First-principles data

manganese cobalt gallium silicide (Mn3Co6Ga2Si) (P-3m1) / MACE-MPA-0 (machine-learned potential) (remark: without LO-TO splitting) / highest Γ-point phonon frequency: 314 cm-1
K2PdF6 (Fm-3m) / SevenNet-0+D3(BJ) (machine-learned potential) / heat of formation: -2.10 eV/atom; vs expt.: K2PdF6 (P-3m1): formation enthalpy -2040 kJ/mol (at 298 K, by solution calorimetry)
C14 HfFe2 (P63/mmc) / PBE / volume per atom: 14.3 Å³ per atom
Na2Hg2CTe (P-6m2) / MACE-MPA-0 (machine-learned potential) (remark: without LO-TO splitting) / highest Γ-point phonon frequency: 166 cm-1
AsScSeTe2 (R3m) / r2SCAN+rVV10 / theoretical minimum vertical band gap: 0.570 eV
palladium nickel magnesium nitride (Pd3Ni3Mg2N2) (P4mm) / MACE-MPA-0 (machine-learned potential) (remark: doubtful: it relaxed to a cell whose proportions differ from the given one's by over 8%) / heat of formation: -0.16 eV/atom
barium strontium titanium oxide (BaSrTi2O6) (Amm2), +1% biaxial strain parallel to (010) / rev-vdW-DF2 / hole conductivity effective mass (directional harmonic mean): 1.158 m0
barium zirconium tin sulfide (Ba2ZrSnS6) (P4/mmm) / PBE (remark: doubtful: it includes the strain energy of another functional's geometry) / heat of formation: -1.33 eV/atom
lanthanum titanium yttrium oxide (LaTiY2O6) (P3m1) / WC / D(E_F): 0.248 states/eV per atom / spin polarization near E_F: 100 % / max. atomic spin moment m_s: 0.681 μB
orthorhombic SiSe2 / LDA / electron band mass: 0.65 m0
PdHf2 intermetallic (Fm-3m), in the PdAl2 lattice / PBE / mean distance to the closest neighbouring atom: 2.574 Å / average distance from the Hf site to its 4 nearest neighbors: 2.574 Å
LiSbS2 (C2/c), +1.6% [010] uniaxial strain / SevenNet-0 (machine-learned potential) / volume per atom: 21.6 Å³ per atom